{"formula": "3R-InSe", "case": "Ir-on-In substitution (site 2 of 2), 1 out of 14", "xc": "HSE12", "calculated largest energy gap near the Fermi level [eV]": 1.260, "calculated energy separation between the highest filled and lowest empty states [eV]": 1.260, "total magnetic moment per cell [μB]": 2, "largest local magnetic moment (spin contribution) [μB]": 1.055, "expt.": "undoped InSe (γ, R3m): band gap 1.25 eV (single crystal, 298 K, PL peak energy, exfoliated multilayer flake about 20 nm thick, photoluminescence)"}
{"formula": "trigonal ordered Hf0.25Zr0.5Ti0.25S2", "sg": "P3m1", "xc": "HSE06+D3(BJ)", "calculated largest energy gap near the Fermi level [eV]": 0.990, "calculated energy separation between the highest filled and lowest empty states [eV]": 0.990}
{"formula": "high-temperature hexagonal BaAl2O4", "case": "Fe-on-Al substitution, 25% Fe substitution", "xc": "DD-r2SCANH", "calculated largest energy gap near the Fermi level [eV]": 6.882, "calculated energy separation between the highest filled and lowest empty states [eV]": 6.882, "total magnetic moment per cell [μB]": 5, "largest local magnetic moment (spin contribution) [μB]": 4.220, "expt.": "BaAl2O4 (P63): optical gap 6.5 eV (roughly, at 10 K, by ultraviolet excitation spectroscopy, on a powder)"}
{"formula": "hexagonal YAuO2", "sg": "P63/mmc", "case": "neutral O self-interstitial, 32-atom simulation cell", "xc": "HSE06@PBE", "calculated largest energy gap near the Fermi level [eV]": 0.927}
{"formula": "3R-CuAlO2", "case": "Pd-on-Cu substitution, 1 out of 16", "xc": "r2SCAN", "calculated largest energy gap near the Fermi level [eV]": 1.460, "calculated energy separation between the highest filled and lowest empty states [eV]": 0.310}
{"formula": "rhombohedral Rb4PbBr6", "sg": "R-3c", "case": "In-on-Pb substitution, 1 out of 4", "xc": "LDA", "calculated largest energy gap near the Fermi level [eV]": 2.022, "calculated energy separation between the highest filled and lowest empty states [eV]": 0.195}
{"formula": "orthorhombic Pb2CdS3", "sg": "Immm", "case": "neutral Pb monovacancy, 30-atom simulation cell", "xc": "r2SCAN50", "calculated largest energy gap near the Fermi level [eV]": 2.135, "calculated energy separation between the highest filled and lowest empty states [eV]": 0.000}
{"formula": "tetragonal Ra2TeF2", "sg": "I4/mmm", "case": "As-on-Te substitution, 1 out of 5", "xc": "HSE06", "remark": "doubtful: the run may have ended in a false, metastable or unconverged electronic or spin state", "calculated largest energy gap near the Fermi level [eV]": 2.295}
{"formula": "orthorhombic Mg7BeC16", "sg": "Immm", "case": "intermediate pair configuration", "xc": "HSE06", "calculated largest energy gap near the Fermi level [eV]": 3.699, "calculated energy separation between the highest filled and lowest empty states [eV]": 3.699, "binding energy Eb of the defect pair (negative for attraction) [eV]": -0.277}
{"formula": "TlAlF4", "sg": "C2/c", "case": "neutral F vacancy (2-fold site), 24-atom cell", "xc": "r2SCAN+rVV10", "calculated largest energy gap near the Fermi level [eV]": 3.161, "calculated energy separation between the highest filled and lowest empty states [eV]": 0.469}
{"formula": "triclinic BiSb5SeTe8", "sg": "P1", "case": "neutral Te monovacancy (site 8 of 8), 30-atom simulation cell", "xc": "evGW@r2SCAN", "calculated largest energy gap near the Fermi level [eV]": 0.343, "calculated energy separation between the highest filled and lowest empty states [eV]": 0.343}
{"formula": "monoclinic ordered In0.625Al0.375As", "sg": "Cm", "case": "Fe-on-Al substitution (site 2 of 3), 1 out of 6", "xc": "HSE06", "calculated largest energy gap near the Fermi level [eV]": 0.854, "calculated energy separation between the highest filled and lowest empty states [eV]": 0.854, "total magnetic moment per cell [μB]": 5, "largest local magnetic moment (spin contribution) [μB]": 3.823}